Formula & Space group & System & Functional & Remark & Result & observed \\
\hline
yttrium orthovanadate & I4$_{1}$/amd & - & PET-OMat-S (machine-learned potential) & - & lattice thermal conductivity at room temperature, averaged over x, y and z 7.012 W/(m K); lattice thermal conductivity perpendicular to the c axis at room temperature 5.859 W/(m K); lattice thermal conductivity κ$_{L}$ along c at room temperature 9.316 W/(m K); average lattice thermal conductivity of the isotopically pure crystal at room temperature 7.023 W/(m K) & thermal conductivity = 9.6 W/(m K) (zircon, single crystal, along a, 300 K, undoped), thermal conductivity = 8.9 W/(m K) (in the basal plane, 295 K, quasi-one-dimensional flash method), thermal conductivity = 9.5 W/(m K) (single crystal, along c, undoped, approximate literature average) \\
2H-tungsten diselenide & - & under 0.5 GPa pressure & PET-OMat-S+D3(BJ) (machine-learned potential) & - & lattice thermal conductivity at room temperature, averaged over x, y and z 34.77 W/(m K); lattice thermal conductivity perpendicular to the c axis at room temperature 50.48 W/(m K); lattice thermal conductivity κ$_{L}$ along c at room temperature 3.357 W/(m K); average lattice thermal conductivity of the isotopically pure crystal at room temperature 38.01 W/(m K) & WSe2 (P63/mmc) at ambient pressure: thermal conductivity = 40 W/(m K) (in the basal plane, 295 K, time-domain thermoreflectance), thermal conductivity = 2.45 W/(m K) (along c, 295 K, time-domain thermoreflectance) \\
cubic zinc sulfide & - & - & PBEsol & - & lattice thermal conductivity at room temperature, averaged over x, y and z 41.30 W/(m K); average lattice thermal conductivity of the isotopically pure crystal at room temperature 47.99 W/(m K) & thermal conductivity = 0.27 W/(cm K) (cubic, 300 K) \\
In2O3 & R3m & - & r2SCAN & doubtful & lattice thermal conductivity at room temperature, averaged over x, y and z 6.356 W/(m K); lattice thermal conductivity κ$_{L}$ along c at room temperature 5.898 W/(m K); average lattice thermal conductivity of the isotopically pure crystal at room temperature 6.360 W/(m K) & In2O3 (Ia-3): thermal conductivity = 10 W/(m K) (ceramic, 298 K, approximate value); In2O3 (cubic, Ia-3): thermal conductivity = 13.09 W/(m K) (single crystal, 298 K) \\